1. Fe3Ir8, (100)-oriented film, thickness ≈ 8 Å, indexed as {510} in the underlying cubic cell: HSEsol magnetic moment 1.1 μB per atom
2. monoclinic La2LiO6Ru in C2/m, monoclinic: r²SCAN (remark: not the ground state) largest spin moment on one atom 1.750 μB; vs experimental value: La2LiO6Ru (P21/c): ordered moment = 2.2 μB (for Ru, give or take 0.2, by neutron diffraction)
3. Nb2PtGa3 in P63/mmc, neutral Pt vacancy, 36-atom cell: HSE density of states within about 0.4 eV of the Fermi level 0.301 states/eV per atom
4. Sr2SnO4 in P42/ncm, Mg substituting for Sr, 1 in 8: CAM-B3LYP calculated widest gap near the Fermi level 7.477 eV, calculated gap between filled and empty levels 7.477 eV; vs experimental value: undoped Sr2SnO4 (Cmce): optical gap = 4.6 eV (roughly, at an unstated temperature, by optical absorption)
5. hexagonal AsC2SeTi4 in P-6m2, hexagonal, neutral selenium interstitial (Se_i), 32-atom supercell, referenced to the pure elements: r²SCAN formation energy 5.0 eV
6. hexagonal CuLa3S7Si in P6_3, hexagonal: HSE calculated widest gap near the Fermi level 2.689 eV, calculated gap between filled and empty levels 2.689 eV
7. tetragonal CGeSi in I-4m2, tetragonal, gallium substitutional on silicon (GaSi), substituted fraction x = 1/10: PET-MAD-S 1.6 (machine-learned potential) substitution energy -0.4 eV
8. tetragonal BiNY2 in P4/nmm, tetragonal, (100) surface plane, thickness t = 4.5 Å: HSE ionization energy 3.8 eV
9. RuAl2 in Fddd, Fe substituting for Ru, 1 in 16: AM05 (remark: doubtful: it includes the strain energy of another functional's geometry) substitution energy 1.1 eV
10. orthorhombic Mg3STe2 in Imm2, orthorhombic: HSE lattice constant a 7.545 Å, lattice constant b 13.17 Å, lattice constant c 4.370 Å, density 3.380 g/cm³, mean distance to the nearest neighbour 2.573 Å, mean distance from S to its 4 nearest neighbours 2.492 Å
11. cubic NiRhZn2 in Fm-3m, cubic, (110) surface plane, thickness t = 4.1 Å: PET-OMat-S (machine-learned potential) surface energy 1.4 J/m²
12. monoclinic ordered Zn0.2Hg0.8Se0.4Te0.6 in Cm, monoclinic: MACE-MPA-0 (machine-learned potential) bulk modulus 37 GPa
13. SrCaCu2P2 in P-3m1: PET-MAD-S 1.6 (machine-learned potential) elastic constant C44 43.60 GPa, Poisson's ratio (Hill average) 0.214, longitudinal speed of sound in a polycrystal 5.493 km/s, transverse speed of sound in a polycrystal 3.311 km/s, elastic Debye temperature 405.2 K
14. Mg14YSn in P-6m2, neutral Mg vacancy (next to 10 Mg and 2 Sn), 32-atom cell: rMS-RPBEl density of states within about 0.4 eV of the Fermi level 0.512 states/eV per atom
15. ScFe5Ga7 in Imm2, neutral Fe-on-Ga antisite (next to 4 Fe, 9 Ga and 1 Sc), 26-atom cell, from the pure elements: GGA-PBEsol (remark: doubtful: it relaxed to a cell whose proportions differ from the given one's by over 8%) formation energy 0.7 eV
16. hexagonal Al3Hf2Pd in P6_3/mmc, hexagonal, neutral hafnium vacancy defect (VHf), 36-atom supercell, referenced to the pure elements: PET-OMat-S (machine-learned potential) formation energy 2.3 eV